Simulation summary

compound  symmetry  system  theory  remark  result  measured
ordered Hf$_{1.5}$Zr$_{2.5}$N  Ibam  -  r2SCAN  -  E$_{f}$ -0.73 eV atom⁻¹  -
lanthanum nickel phosphide (LaNi$_{2}$P$_{2}$)  I4/mmm  (101) slab, spin polarization neglected  PBEsol  -  E$_{surf}$ 1.28 J/m2  -
Mn2VO5  C2/c  -  r²SCAN+rVV10  -  density 4.16 g cm⁻³; energy relative to the most stable decomposition products 34 meV/atom; cohesive energy 5.58 eV atom⁻¹  -
Gd2Si2O7  P-1  -  HSE06  -  calculated band gap E$_{g}$ 6.41 eV  -
Cu2ZnSiSeS3  Pc  (010) surface  r2SCAN  -  VBM depth below vacuum 5.31 eV  -
cesium thallium bromide (Cs$_{4}$TlBr$_{6}$)  P4/mnc  (101) slab  r²SCAN+rVV10  the crystal distorts in a learned potential  electron affinity (semilocal DFT) 4.42 eV; depth of the valence band maximum below the vacuum level in semilocal DFT 4.60 eV  -
CrAu7  Fm-3m  -  r2SCAN  -  G-modulus 24 GPa; Young's modulus 68 GPa  -
ScSnO  P4/nmm  (103) surface  r2SCAN  -  E$_{surf}$ 0.86 J/m2  -
perovskite-type Rh$_{3}$YB (110)  -  -  r2SCAN  -  E$_{surf}$ 2.22 J/m2  -
Ge2TeSe  R-3m  -  r²SCAN+rVV10  -  net spin moment 0.00 Bohr magnetons per atom  -
La-Yb-Hf-Ir compound La$_{8}$YbHf$_{15}$Ir$_{16}$  P-4m2  -  r2SCAN  -  E$_{f}$ -0.88 eV atom⁻¹  -
Bi2MgSnO6  R3  -  r²SCAN+rVV10  -  E$_{f}$ -1.86 eV atom⁻¹  -
scandium cobalt carbide (Sc$_{3}$CoC$_{4}$)  Immm  (100) slab  r2SCAN  -  E$_{surf}$ 2.27 J/m2  -
Mn2Fe3Co6Ge  Immm  -  r2SCAN  -  largest atomic magnetic moment 3.26 Bohr magnetons; magnetic polarization J 2.02 T; abs(P(E$_{F}$)) 99 %; energy of the lowest non-ferromagnetic order relative to the ferromagnetic state 152 meV per magnetic atom  -
magnesium tin oxide (Mg$_{2}$Sn$_{3}$O$_{8}$)  P6$_{3}$mc  -  r²SCAN (on a learned potential's structures, which DFT didn't relax again where its forces were small, with any size correction from that potential's own relaxations)  here with no correction for the supercell's size  oxygen vacancy migration energy for three-dimensional diffusion 1.75 eV  -
Sc-Ti-Al compound ScTi$_{7}$Al$_{24}$  P4/mmm  (100) slab  r2SCAN  -  E$_{surf}$ 1.83 J/m2  -
CuBaSeF (100)  P4/nmm  -  r²SCAN+rVV10  -  E$_{surf}$ 0.68 J/m2  -
Y2Si3O3N4  P-421m  (001) surface  r2SCAN  may be polar  E$_{surf}$ 3.15 J/m2  -
Ti15OsS32  C2/m  -  r²SCANh  -  density 3.42 g cm⁻³; energy relative to the most stable decomposition products 47 meV/atom  -
rubidium cadmium bromide (RbCdBr$_{3}$)  Pnma  -  r²SCAN+rVV10  -  density 4.73 g cm⁻³; energy relative to the most stable decomposition products -24 meV/atom; cohesive energy 2.78 eV atom⁻¹  density = 4.68 g/cm³ (NH4CdCl3 type)
barium titanium niobium oxide (Ba$_{8}$Ti$_{3}$Nb$_{4}$O$_{24}$)  P-3m1  -  r2SCAN  -  G-modulus 69 GPa; Young's modulus 176 GPa  -
CsSb$_{2}$F$_{7}$ (010)  C2/c  -  r2SCAN  -  E$_{surf}$ 0.15 J/m2  -
ScP3O9  Cc  -  r2SCAN  -  V/N 13.3 Å3/atom  ScP3O9 (I-43d): volume = 14.24 Å³/atom (diffraction)
calcium copper germanide (CaCu$_{6}$Ge$_{2}$)  P4/mmm  compare: mixture  RPBE  -  volume calculated with the RPBE functional 15.81 Å3/atom; ΔE$_{f}$ (RPBE) -0.157 eV atom⁻¹  -
Si2Te  I4/mmm  -  HSE06  -  calculated band gap E$_{g}$ 0.00 eV  -
Ba17SrCr12S36  C2  -  HSE06  the magnetic order is undecided  net spin moment 0.00 Bohr magnetons per atom  -
copper zinc germanide (Cu$_{6}$ZnGe)  P-6m2  -  PBEsol  -  E$_{f}$ -0.06 eV atom⁻¹  -
GeIrO4  Cmmm  -  r2SCAN  the magnetic order is undecided  net spin moment 0.00 Bohr magnetons per atom  -
Hg(C$_{5}$H$_{3}$N$_{6}$)$_{2}$·2H$_{2}$O  P2$_{1}$/c  -  G0W0@r²SCAN, before the exciton  -  calculated E$_{g}$ (G0W0, no excitonic correction) 5.49 eV  -
ScInS3  Cmc21  -  r²SCAN+rVV10  -  energy cost of the most favourable interchange of two atoms of different species 0.76 eV  -
Ca-Pd-Cu compound CaPd$_{2}$Cu$_{3}$  Cmmm  -  r2SCAN  -  V/N 16.0 Å3/atom  -
TlIn$_{11}$P$_{12}$F$_{72}$  P-3m1  -  r2SCAN  -  net spin moment 0.00 Bohr magnetons per atom  -